First-principles data

We ran r2SCAN on Ca6Co9Ni4Sb [No. 140] and found that its atomic volume is 18 Å3/atom.
We ran r2SCAN on LiMnO2 [No. 5] and found that its atomic volume is 9 Å3/atom. Experiment gives LiMnO2 (Pmmn) a volume of 9.23 Å³/atom (diffraction).
When Re2O5F [No. 65] is calculated with r2SCAN, the atomic volume is 14 Å3/atom.
We ran PBE on YNi2 [No. 191] and found that its atomic volume is 17 Å3/atom. In experiments on YNi2 (Fd-3m), the volume is 15.36 Å³/atom (diffraction).
When Nd2TeS2 [No. 164] is calculated with r2SCAN, the atomic volume is 29 Å3/atom. Measurements on Nd2TeS2 (P-3m1) find a volume of 28.33 Å³/atom (diffraction).
When beta-NaC2N3 is calculated with r2SCAN+rVV10, the atomic volume is 14 Å3/atom. In experiments on NaC2N3 (P21/c), the volume is 12.49 Å³/atom (295 K, diffraction).
We ran r2SCAN on Rb2HfF6 [No. 164] and found that its atomic volume is 17 Å3/atom. In the lab, Rb2HfF6 (P-3m1) shows a volume of 17.43 Å³/atom (diffraction).
We ran r2SCAN on Li4NiCuN2 [No. 191] and found that its atomic volume is 11 Å3/atom.
We ran r2SCAN on Ti11Ag6 [No. 139] and found that its atomic volume is 17 Å3/atom.
When AgTaF6 [No. 225] is calculated with r2SCAN, the atomic volume is 21 Å3/atom. As measured, AgTaF6 (P42/mcm) has a volume of 14.98 Å³/atom (diffraction).
When rocksalt MgSe is calculated with HSEsol, the atomic volume is 20 Å3/atom.
We ran r2SCAN on SrCaMg2Si2 [No. 129] and found that its atomic volume is 24 Å3/atom.
When HgTe [No. 141] is calculated with r2SCAN+D4, the atomic volume is 30 Å3/atom. Experimentally, HgTe (F-43m) has a volume of 34.01 Å³/atom (diffraction).
We ran r2SCAN+rVV10 on SrCaS2 [P4/nmm] and found that its atomic volume is 25 Å3/atom.
We ran r2SCAN on MnFeO2(OH)2 [No. 31] and found that its atomic volume is 9 Å3/atom.
When LiCuF4 [No. 109] is calculated with r2SCAN, the atomic volume is 10 Å3/atom.